DFT results

Hf₂TiMoN₂ (Amm2), O_N center (next to 4 Hf, 1 Mo and 1 Ti), on 1 of 8 sublattice sites | DFT-r2SCAN | lattice constant a: 3.151 Å | lattice constant b: 7.493 Å | lattice constant c: 6.978 Å | mean distance from the doped site to its 6 nearest neighbours: 2.200 Å | change in volume per atom: 0.089 %
PtPd₄Bi, (010) thin film, approximately 8 Å thick, indexed in the unit cell of the ordered structure | DFT-PBEsol | lattice constant a: 4.860 Å | lattice constant b: 4.897 Å | mean distance to the nearest neighbour: 2.747 Å | height between the outermost atoms: 6.867 Å
Ag₃PSe₄ (Pmn2₁), C_P center, on 1 of 4 sublattice sites | DFT-r2SCAN | lattice constant a: 7.865 Å | lattice constant b: 7.292 Å | lattice constant c: 6.609 Å | mean distance from the doped site to its 4 nearest neighbours: 2.000 Å | change in volume per atom: -2.828 %
Zr₁₂Fe₆Al₁₇Ni (C2) | DFT-r2SCAN (remark: not the ground state) | lattice constant a: 15.78 Å | lattice constant b: 9.034 Å | lattice constant c: 9.967 Å
In8N3As5 (Pmm2) | DFT-r2SCAN | lattice constant a: 4.012 Å | lattice constant b: 16.22 Å | lattice constant c: 5.631 Å
Ti₅MnIr₆ (Immm), Pd_Ir center (13-fold site), on 1 of 12 sublattice sites | DFT-r2SCAN | lattice constant a: 4.161 Å | lattice constant b: 6.909 Å | lattice constant c: 12.35 Å | mean distance from the doped site to its 13 nearest neighbours: 2.812 Å | change in volume per atom: 0.261 %
MgPb₃S₃Se (Cm) | DFT-HSE06 | lattice constant a: 13.75 Å | lattice constant b: 4.113 Å | lattice constant c: 7.255 Å | density: 6.763 g/cm³ | mean distance to the nearest neighbour: 2.766 Å | β of the conventional cell: 100.6 °
scheelite-type calcium molybdenum oxide | DFT-r2SCAN | lattice constant a: 5.236 Å | lattice constant c: 11.39 Å | density: 4.253 g/cm³ | mean distance to the nearest neighbour: 1.891 Å | shortest distance between two atoms: 1.780 Å; vs measured: a = 5.228, c = 11.438 Å (tetragonal scheelite, powder XRD), density 4.23 g/cm³ (powellite, specific gravity of mineral)
Ac2VAlO6 (Fm-3m), Pb substituting for Al, 1 in 4 | DFT-r2SCAN | lattice constant a: 7.949 Å | mean distance from the doped site to its 6 nearest neighbours: 2.061 Å | change in volume per atom: 4.776 %
NbMo2ReS8 (Pmm2), F substituting for S (next to 1 Mo and 2 Nb), 1 in 16 | r²SCAN+D3(BJ) | lattice constant a: 3.206 Å | lattice constant b: 12.01 Å | lattice constant c: 5.521 Å | mean distance from the doped site to its 3 nearest neighbours: 2.220 Å | change in volume per atom: -1.054 %
HfZr3NbN5 (I4mm) | DFT-r2SCAN | lattice constant a: 3.202 Å | lattice constant c: 22.83 Å
ScCuSnSe2Te (Cmcm), Tl substituting for Sn, 1 in 6 | DFT-r2SCAN | lattice constant a: 3.931 Å | lattice constant b: 14.05 Å | lattice constant c: 10.70 Å | mean distance from the doped site to its 8 nearest neighbours: 3.275 Å | change in volume per atom: 2.376 %
Mg4RhAg (P4/mmm) | DFT-r2SCAN | lattice constant a: 3.245 Å | lattice constant c: 10.20 Å
PtNi₅Ga₂ (I4/mmm) | DFT-r2SCAN | lattice constant a: 5.103 Å | lattice constant c: 7.291 Å
Sr3CaHf4O12 (Pm), Ta substituting for Hf (site 1 of 2), 1 in 8 | DFT-HSE06 | lattice constant a: 5.722 Å | lattice constant b: 8.105 Å | lattice constant c: 5.760 Å | mean distance from the doped site to its 6 nearest neighbours: 2.055 Å | change in volume per atom: -0.548 %
Ti₂Rh₅Si (Pbam) | DFT-r2SCAN | lattice constant a: 5.352 Å | lattice constant b: 10.45 Å | lattice constant c: 3.916 Å
Mg2Cd2S3Se (Cm) | DFT-r2SCAN | lattice constant a: 15.20 Å | lattice constant b: 4.138 Å | lattice constant c: 7.160 Å
MgAgBi (P4/nmm), S_Bi center, on 1 of 8 sublattice sites | DFT-r2SCAN | lattice constant a: 4.344 Å | lattice constant c: 7.287 Å | mean distance from the doped site to its 9 nearest neighbours: 3.102 Å | change in volume per atom: -2.610 %
InSe (Cmcm) | r²SCAN+D3(BJ) | lattice constant a: 4.023 Å | lattice constant b: 6.964 Å | lattice constant c: 16.95 Å | density: 5.421 g/cm³ | mean distance to the nearest neighbour: 2.644 Å | mean distance from In to its 4 nearest neighbours: 2.680 Å; vs measured: InSe (phase not stated): density 5.55 g/cm³
chalcopyrite CuBS₂, Nb_Cu center, on 1 of 10 sublattice sites | DFT-r2SCAN | lattice constant a: 5.007 Å | lattice constant c: 9.109 Å | mean distance from the doped site to its 4 nearest neighbours: 2.348 Å | change in volume per atom: 1.512 %
Pb₃SnSe₄ (Cmmm), Al_Pb center (site 1 of 2), on 1 of 12 sublattice sites | DFT-PBEsol | lattice constant a: 8.604 Å | lattice constant b: 12.13 Å | lattice constant c: 4.243 Å | mean distance from the doped site to its 6 nearest neighbours: 2.731 Å | change in volume per atom: -0.750 %
Rb₂OsO₂F₄ (C2/m), N_O center, on 1 of 8 sublattice sites | DFT-HSE06 | lattice constant a: 10.29 Å | lattice constant b: 6.167 Å | lattice constant c: 4.939 Å | mean distance from the doped site to its nearest neighbour: 1.696 Å | change in volume per atom: 0.868 %
Hf₂ZrC₃ (P1̄), Sc_Zr center, on 1 of 4 sublattice sites | DFT-r2SCAN | lattice constant a: 3.295 Å | lattice constant b: 5.708 Å | lattice constant c: 8.716 Å | mean distance from the doped site to its 6 nearest neighbours: 2.354 Å | change in volume per atom: -0.288 %
Ti4AlN3 (P63/mmc), Ni substituting for Ti (6-fold site), 4.17% Ni | DFT-r2SCAN | lattice constant a: 2.988 Å | lattice constant c: 23.35 Å | change in volume per atom: 0.311 %
HgAsP, (11-20) film, about 9 Å thick (on the ordered crystal's own axes) | DFT-PBEsol | lattice constant a: 5.876 Å | lattice constant b: 7.367 Å | mean distance to the nearest neighbour: 2.474 Å | height between the outermost atoms: 7.383 Å
cobalt phosphoselenide (Pca2₁), S_P center, on 1 of 8 sublattice sites | DFT-r2SCAN | lattice constant a: 5.585 Å | lattice constant b: 5.617 Å | lattice constant c: 5.578 Å | mean distance from the doped site to its 4 nearest neighbours: 2.276 Å | change in volume per atom: 0.402 %
Fe2Pt5Ni3 (P4/mmm), Ir substituting for Pt (site 2 of 3), 4% Ir | DFT-r2SCAN | lattice constant a: 2.712 Å | lattice constant c: 18.25 Å | mean distance from the doped site to its 12 nearest neighbours: 2.623 Å | change in volume per atom: -0.154 %
ScAu₄ (C2/m) | DFT-r2SCAN | lattice constant a: 9.349 Å | lattice constant b: 4.053 Å | lattice constant c: 6.610 Å
hexagonal Sb2Te (P-3m1), Sc substituting for Sb (site 1 of 3), 1 in 24 | r²SCAN+D3(BJ) | lattice constant a: 4.312 Å | lattice constant c: 17.49 Å | mean distance from the doped site to its 3 nearest neighbours: 3.006 Å | change in volume per atom: -1.312 %
BaCF (C2/m), Si_C center, on 1 of 8 sublattice sites | DFT-r2SCAN | lattice constant a: 7.718 Å | lattice constant b: 4.447 Å | lattice constant c: 7.894 Å | mean distance from the doped site to its nearest neighbour: 1.665 Å | change in volume per atom: 4.860 %
Sc4GaN5 (Immm) | DFT-r2SCAN | lattice constant a: 3.152 Å | lattice constant b: 4.495 Å | lattice constant c: 15.67 Å | density: 4.780 g/cm³ | mean distance to the nearest neighbour: 2.207 Å | shortest distance between two atoms: 2.176 Å
D022 titanium trialuminide, Co_Al center (site 1 of 2), on 1 of 27 sublattice sites | DFT-r2SCAN | lattice constant a: 3.822 Å | lattice constant c: 8.522 Å | mean distance from the doped site to its 12 nearest neighbours: 2.779 Å | change in volume per atom: -0.548 %